First-principles data

| formula | symmetry | theory | formation energy [eV per atom] | expt. |
|---|---|---|---|---|
| half-Heusler IrMnSb | - | r2SCAN | -0.39 | - |
| Sc$_2$Na$_{13}$As$_3$ | P$\bar{3}$m1 | r2SCAN | -0.35 | - |
| Hg$_2$La | P6/mmm | r2SCAN | -0.58 | - |
| NbTbO$_4$ | I4$_1$/amd | r2SCAN | -3.36 | - |
| In$_2$CaAs$_2$Se$_2$S$_2$ | R$\bar{3}$m | r2SCAN+rVV10 | -0.88 | - |
| GaO$_2$H | Pmn2$_1$ | r2SCAN | -1.56 | GaO2H (Pnma): formation enthalpy = -705.1 kJ/mol, or -1.827 eV/atom (powder, from solubility measurements and heat-capacity entropy) |
| GeSi2As3 | Cmc21 | r2SCAN+rVV10 | -0.07 | - |
| Rb6ZnTl6Ge6 | R-3 | PBEsol | -0.05 | - |
| VTl$_3$Se$_4$ | Pnma | r2SCAN | -0.65 | - |
| GaSbB$_2$O$_6$ | R$\bar{3}$ | rev-vdW-DF2 | -2.06 | - |
| Mo$_2$GaO$_6$ | Pc | r2SCAN+U | -2.04 | - |
| CsPtTe | Pnma | r2SCAN | -0.74 | - |
| InSBr | P2$_1$/c | HSE06 | -0.81 | - |
| NdCaO$_2$ | I4$_1$/amd | r2SCAN | -3.02 | - |
| BeMgS$_2$ | I$\bar{4}$2d | HSE06 | -1.33 | - |
| NiAs-type SnPt | - | r2SCAN | -0.61 | formation enthalpy = -117 kJ/mol, or -0.607 eV per atom (give or take 0.022, at 298 K, by direct calorimetry) |
| Na3TlF6 | Pna21 | r2SCAN | -2.62 | - |
| stibiocolumbite (NbSbO$_4$) | - | r2SCAN+rVV10 | -2.36 | - |
| NiSmO$_3$ | R$\bar{3}$c | r2SCAN | -2.48 | - |
| Na4Ag3Al10Si4 | Cmmm | r2SCAN | -0.03 | - |
| CoB | Cmcm | r2SCAN | -0.27 | - |
| Nb$_5$CuLi$_4$O$_{10}$ | P$\bar{6}$m2 | r2SCAN+U | -2.54 | - |
| BaGeO$_7$Te$_2$ | Ama2 | r2SCAN+rVV10 | -1.76 | - |
| Sc3Pt8In19 | P63/mmc | r2SCAN | -0.56 | - |
| Au$_4$Ti | I4/m | r2SCAN | -0.31 | - |
| Mn$_2$HF$_3$ | C222 | r2SCAN+U | -2.14 | - |
| BaBi2O4 | C2/m | r2SCAN+rVV10 | -1.88 | - |
| Tl$_2$GeS$_4$ | P2$_1$/c | r2SCAN+rVV10 | -0.39 | - |
| TaMg$_2$N$_2$ | R$\bar{3}$m | r2SCAN+rVV10 | -0.96 | - |
| TaCu$_2$AgS$_4$ | P$\bar{4}$2m | r2SCAN+rVV10 | -0.65 | - |
| Mo$_2$Al$_2$BiSmO$_{12}$ | P$\bar{3}$ | r2SCAN+U | -2.54 | - |
| Sn$_4$GeSbI | I$\bar{4}$m2 | r2SCANh | -0.02 | - |